DFT (r2SCAN) run on Li4HgP2 in Pmn21 finished: calculated direct band gap = 0.94 eV
DFT (r2SCAN) run on Cs2HgF4 in I4/mmm finished: calculated direct band gap = 3.94 eV
hybrid DFT (HSE06) run on CaTa2N4 in Pnma finished: calculated direct band gap = 1.85 eV, calculated band gap with SOC = 1.85 eV
hybrid DFT (HSE06) run on Ca3SnO in P63/mmc finished: calculated direct band gap = 0.80 eV, mass density = 3.70 g/cc, energy above the lowest-energy combination of other phases = 9 meV atom⁻¹
hybrid DFT (HSE06) run on KNO3 in P6_3mc finished: calculated direct band gap = 4.84 eV
r2SCAN+rVV10 run on Mg3NF3 in Pm-3m finished: calculated direct band gap = 4.46 eV
hybrid DFT (HSE06) run on K3SbS4 in I-43m finished: calculated direct band gap = 3.44 eV
DFT (r2SCAN) run on MnAlSi in Fdd2 finished: calculated direct band gap = 0.96 eV
hybrid DFT (HSE06) run on MgAs2O4 in P4_2/mbc finished: calculated direct band gap = 4.16 eV
hybrid DFT (HSE06) run on LiAlTe2 in Pna21 finished: calculated direct band gap = 3.29 eV, calculated band gap with SOC = 2.86 eV
hybrid DFT (HSE06) run on TlC2O2 in C2/m finished: calculated direct band gap = 2.87 eV
hybrid DFT (HSE06) run on NaTl2BiCl6 in Fm-3m finished: calculated direct band gap = 4.39 eV
hybrid DFT (HSE06) run on Ge3As2Te6 in R-3m finished: calculated direct band gap = 0.51 eV
hybrid DFT (HSE06) run on Ca4AsCl5 in R-3m finished: calculated direct band gap = 3.12 eV
hybrid DFT (HSE06) run on ZnSiN2 in Pmc2_1 finished: calculated direct band gap = 4.23 eV, mass density = 4.91 g/cc, energy above the lowest-energy combination of other phases = 55 meV atom⁻¹
DFT (r2SCAN) run on cubic perovskite KCaH3 finished: calculated direct band gap = 3.83 eV
hybrid DFT (HSE06) run on AgTaOCl4 in C2 finished: calculated direct band gap = 3.37 eV
hybrid DFT (HSE06) run on CsCuSeO3 in P21/m finished: calculated direct band gap = 4.24 eV
r2SCAN+rVV10 run on gamma-CuI in F-43m finished: calculated direct band gap = 1.68 eV; vs experiment: band gap 3.0 eV (approximate)
hybrid DFT (HSE06) run on Ba2Be3N3Cl in P321 finished: calculated direct band gap = 0.82 eV
hybrid DFT (HSE06) run on NaAsS2 in Cc finished: calculated direct band gap = 2.36 eV; vs experiment: NaAsS2 (P21/c): band gap 2.23 eV
hybrid DFT (HSE06) run on Mg6Al6Ge4S19 in Pm finished: calculated direct band gap = 2.69 eV
hybrid DFT (HSE06) run on tetragonal Ag2HgI4 finished: calculated direct band gap = 2.23 eV; vs experiment: Ag2HgI4 (I-4): band gap 2.45 eV (nanostructure, diffuse reflectance)
hybrid DFT (HSE06) run on CaAlSiH in P3m1 finished: calculated direct band gap = 1.68 eV